Calculations on the (11-20) face of CdBe4S3Se2 (space group #160) (film 7.2 angstroms in thickness) with HSE06 hybrid DFT yield a calculated direct gap Eg,dir of 3.680 eV.
Calculations on the (010) face of Ga2Al2P3As (space group #8) (film 3.9 angstroms in thickness) with HSE06@PBE yield a calculated direct gap Eg,dir of 2.909 eV.
Calculations on the (11-20) face of Mg2CdZnO4 (space group #156) (film 8.4 angstroms in thickness) with PBEsol+D3 yield a calculated direct gap Eg,dir of 1.473 eV.
In the lab, bulk PbSe0.5Te0.5 (alloy, Fm-3m) shows a band gap of 0.3 eV (300 K, optical gap). With revTPSS, we obtain for the (11-20) face of ordered PbSe0.5Te0.5 (space group #166) (film 8.9 angstroms in thickness) a calculated direct gap Eg,dir of 1.038 eV.